Formula, Symmetry, System, experiment, Method, Remark, Result
CdSnSi2O6, C2/c, -, -, TPSS, -, directionally averaged hole effective mass (harmonic mean) 1.354 mₑ
aluminum nitride, F-43m, on the lattice of GaN, "unstrained AlN (zincblende, F-43m): band gap 5.34 eV", HSE06, -, calculated band gap 4.45 eV
beta-Si3N4, P63/m, at 1.5 GPa, "Si3N4 (P63/m) at ambient pressure: volume 10.39 Å³/atom (150 K, diffraction)", GFN1-xTB (tight binding), -, volume 11.2 Å³ per atom
CaCu2Si2, I4/mmm, -, -, PBE, -, electronic density of states near the Fermi level (within about 0.2 eV) 0.298 states/eV per atom
Al2CTe, R3m, +3% shear strain between [1-100] and [0001], -, PBEsol, without LO-TO splitting, highest-frequency Γ mode without LO–TO splitting 684 1/cm
InTe, P-6m2, -, InTe (Fm-3m): volume 29.22 Å³/atom (diffraction), MACE-MPA-0+D3(BJ) (machine-learned potential), -, volume 35.2 Å³ per atom
CaMnO3, Pm-3m, at 2.5 GPa, -, PBEsol, -, volume 10.1 Å³ per atom
CoTe2, Pa-3, -, CoTe2 (Pnnm): volume 21.60 Å³/atom (diffraction), SevenNet-0 (machine-learned potential), -, volume 21.1 Å³ per atom
greenockite (cadmium sulfide), -, -, -, PET-OMAD-S (machine-learned potential), -, wavenumber of the lowest-lying optical phonon at the Brillouin zone centre (negative if imaginary) 41.05 1/cm
luzonite Ga3AlAs4, P-43m, at 4 GPa, -, rSCAN, -, volume 21.7 Å³ per atom
Sn3SiO8, Cmmm, Pmmm order with 50% unlike pairs, -, MACE-MPA-0+D3(BJ) (machine-learned potential), -, ΔH_f -2.11 eV/atom
Zr2N2O, P2_1/m, +3% biaxial strain in the (001) plane, -, r²SCAN, -, E_strain 29.01 meV/atom; mean biaxial stress (tension positive) 11.72 GPa
AgP2VSe6, C2, -, saturation moment per atom 0.15 μB (isothermal magnetization), PBE+D3(BJ), -, net magnetization 0.20 μB per atom
KH2PO3S, Cm, -, "volume 14.40 Å³/atom (293 K, diffraction)", PET-MAD-S 1.6 (machine-learned potential), -, volume 14.3 Å³ per atom
Al2S3, R-3, -, -, PET-OMat-S (machine-learned potential), -, volume 18.0 Å³ per atom
Ga7AlSb3As5, Cm, -, -, r²SCAN, doubtful: it includes the strain energy of another functional's geometry, ΔH_f -0.36 eV/atom
tungsten molybdenum telluride (WMo3Te8), Pmm2, -, -, optB88-vdW, -, directionally averaged hole effective mass (harmonic mean) 1.377 mₑ
zinc metastannate, Ibam, -, -, mBJ, doubtful, directionally averaged hole effective mass (harmonic mean) 3.944 mₑ
iridium nickel silicide (IrNi3Si8), P4/mmm, -, -, MACE-MPA-0 (machine-learned potential), -, shear modulus (VRH average) 45.87 GPa; Hill-averaged Young's modulus 126.2 GPa; elastic constant C11 226.4 GPa; elastic constant C12 128.3 GPa; elastic constant C13 147.1 GPa; elastic constant C33 226.2 GPa
Hg2SO4, P2/c, "-3% biaxial strain in the (001) plane, other dimensions held", -, r²SCAN+D3(BJ), -, CBM effective mass 0.39 mₑ
zirconium tin nitride (Zr3Sn3N8), R3, -, -, PBEsol, -, CBM effective mass 0.28 mₑ
fluorite titanium dioxide, Fm-3m, -, TiO2 (phase not stated): band gap 3.2 eV (pure), PBEsol, -, calculated band gap 1.08 eV
Ge2Si, I-4m2, -, -, PET-MAD-S 1.6 (machine-learned potential), -, volume 21.9 Å³ per atom
GaAlNP, Pmc2_1, +1.5% biaxial strain in the (001) plane, -, r²SCAN, -, calculated band gap 0.51 eV
ScGe2SbTe5, P3m1, -, -, LDA, doubtful: the gap is so narrow that the bands may be inverted, CBM effective mass 0.18 mₑ
barium lead titanium oxide (BaPbTi2O6), P4/mmm, -, -, PBE, -, a-axis lattice constant 3.993 Å; lattice parameter c 7.974 Å; ρ 7.002 g/cm³; mean nearest-neighbour distance 2.154 Å
PdNiGeSi, Pmc2_1, +1% biaxial strain in the (001) plane, -, PBE, -, volume 14.5 Å³ per atom
vanadium iridium niobium oxide (VIr2NbO8), Imm2, -, -, MACE-MPA-0 (machine-learned potential), doubtful: it relaxed to a cell whose proportions differ from the given one's by over 8%, incompressibility 225 GPa
fcc lead, -, at 1 GPa, Pb (Fm-3m) at ambient pressure: volume 30.32 Å³/atom (diffraction), PET-OMAD-S (machine-learned potential), -, volume 29.3 Å³ per atom
Zn2SeTe, C2/m, -, -, r²SCAN+rVV10, -, electronic density of states near the Fermi level (within about 0.2 eV) 0.238 states/eV per atom
GeSi2O6, C222, +1.5% biaxial strain in the (001) plane, -, PBEsol, -, a-axis lattice constant 5.220 Å; cell length b 9.184 Å; lattice parameter c 5.561 Å; ρ 2.800 g/cm³; mean nearest-neighbour distance 1.634 Å; minimum distance from O to its nearest neighbors 1.619 Å
RbLuS2, R-3m, on the lattice of CsLuS2, -, revPBE+D3(BJ), -, directionally averaged hole effective mass (harmonic mean) 0.534 mₑ